{"compound": "GaB5P3As3", "space_group": "P3m1", "method": "r²SCAN", "density of states within about 0.4 eV of the Fermi level [states/eV per atom]": 0.115}
{"compound": "SrTiO3 (strontium titanium oxide)", "space_group": "Amm2", "method": "HSE06", "computed smallest direct gap [eV]": 3.811, "lab value": "SrTiO3 (perovskite, Pm-3m): smallest direct gap = 3.75 eV (ellipsometry)"}
{"compound": "rock salt SrTe", "space_group": "Fm-3m", "system": "+1.2% uniaxial deformation along [001]", "method": "SevenNet-0 (machine-learned potential)", "volume [Å³ per atom]": 38}
{"compound": "Nb2WMoS8", "space_group": "Pmm2", "method": "r2SCAN+rVV10", "density of states within about 0.4 eV of the Fermi level [states/eV per atom]": 0.354}